Computed values

| Crystal | Space group | System | Functional | Remark | Result | experiment |
|---|---|---|---|---|---|---|
| ordered SnS0.5Te0.5 | P4/mmm | at 2 GPa | DFT-PBE | without LO-TO splitting | ω_max(Γ) 111 1/cm | - |
| rock-salt yttrium antimonide | Fm-3m | - | DFT (LDA) | - | volume per atom 27.8 Å^3/atom | volume 29.28 Å³/atom (diffraction) |
| MnPtTe2 | Imm2 | +2.4% biaxial strain in the (001) plane | PET-OMat-S (machine-learned potential) | - | volume per atom 22.7 Å^3/atom | - |
| anatase iridium oxide | I4_1/amd | - | MACE-MPA-0 (machine-learned potential) | - | ΔE relative to Pa-3 165.6 meV atom⁻¹ | - |
| Nb2O5 (niobium pentoxide) | Pbam | - | DFT-r2SCAN | - | volume per atom 17.2 Å^3/atom | Nb2O5 (C2/c): volume 11.91 Å³/atom (diffraction) |
| ScCu2GaO4 | P-3m1 | - | SevenNet-l3i5 (machine-learned potential) | - | volume per atom 12.2 Å^3/atom | - |
| macedonite (lead titanate) | - | +0.8% biaxial strain in the (001) plane | DFT-PBEsol | - | lowest optical phonon frequency at Γ (imaginary shown as negative) 77.67 1/cm; direction-averaged optical dielectric constant 7.352; mean long-wavelength refractive index 2.712; extraordinary minus ordinary refractive index -0.101 | unstrained PbTiO3 (P4mm): electronic permittivity 6.25, refractive index 2.6977 (at 589 nm) |
| rutile zinc fluoride | - | +0.75% shear strain between [001] and [100] | PBEsol0 | - | calculated minimum vertical band gap 6.698 eV | unstrained ZnF2 (P42/mnm): band gap 7.0 eV |
| cubic perovskite calcium titanate | - | started as Pm-3m | TPSS | doubtful: it includes the strain energy of another functional's geometry | ΔE relative to Cmcm 51.52 meV atom⁻¹ | - |
| AlOCl (aluminum oxychloride) | Pmmn | +2% uniaxial strain along [100] | GW (G₀W₀@PBE) | - | calculated band gap Eg 8.53 eV | - |
| Zn3VN3 | P6_3/mmc | - | PET-OMAD-S (machine-learned potential) | - | B0 120 GPa | - |
| InAlO3 | C2/m | on the lattice of InGaO3 | DFT-PBE | - | calculated minimum vertical band gap 1.840 eV | - |
| ordered InTe0.5Se0.5 | P3m1 | - | r2SCAN+D3(BJ) | - | electron effective mass m* 0.10 m₀ | - |
| Cu3Au-type Pt3Zn | - | - | PET-MAD-S 1.6 (machine-learned potential) | - | volume per atom 14.8 Å^3/atom | volume 14.75 Å³/atom (diffraction) |
| MnSe2 (manganese diselenide) | Pa-3 | - | DFT-PBEsol | - | mean density of states in a window of roughly ±0.4 eV centred on EF 0.765 states/eV per atom; spin polarization ratio near the Fermi energy -86.44 %; maximum spin magnetic moment on a single atom 1.132 μ_B | MnSe2 (pyrite, Pa-3): ordered moment 5 μB (for Mn) |
| hexagonal lithium peroxide | - | +1.6% uniaxial strain along [11-20] | PET-OMat-S (machine-learned potential) | - | strain energy per atom 0.866 meV atom⁻¹; uniaxial stress σ (positive in tension) 2.161 GPa | - |
| Pb2Mn2PAs | Pmm2 | - | DFT-PBEsol | - | net magnetic moment μ 0.00 Bohr magnetons per atom | - |
| L12-ordered Fe3Pt | - | -2% uniaxial strain along [001] | TPSS | - | mean density of states in a window of roughly ±0.2 eV centred on EF 1.046 states/eV per atom; spin polarization ratio near the Fermi energy -52.53 %; maximum spin magnetic moment on a single atom 2.644 μ_B | unstrained Fe3Pt (Pm-3m): ordered moment 2.7 μB (for Fe) |
| LaYTa2O8 | C2 | +1.5% biaxial strain in the (001) plane | DFT-r2SCAN | - | volume per atom 13.3 Å^3/atom | - |
| LiNbO3-type InFeO3 | R3c | +1% biaxial strain in the (11-20) plane | DFT-PBEsol | not the ground state; doubtful | strain energy per atom 1.285 meV atom⁻¹; mean in-plane normal stress in the tension-positive convention 2.029 GPa | - |
| K2TaNbO6 | Pmm2 | - | DFT-PBE | doubtful | direction-averaged hole mass mh (harmonic mean) 1.528 m₀ | - |
| Ag2TaNbO6 | R-3 | - | DFT-PBEsol | - | electron effective mass m* 0.44 m₀ | - |
| AgInSn | F-43m | - | SCAN | - | volume per atom 25.7 Å^3/atom | - |
| L10 FeNi | - | at 10 GPa | WC | - | mean density of states in a window of roughly ±0.2 eV centred on EF 0.586 states/eV per atom; average electron speed at the Fermi level 4.693 10⁵ m/s; spin polarization ratio near the Fermi energy -28.56 %; maximum spin magnetic moment on a single atom 2.535 μ_B | FeNi (alloy, Fm-3m) at ambient pressure: ordered moment 2.6 μB (for Fe, neutron diffuse scattering) |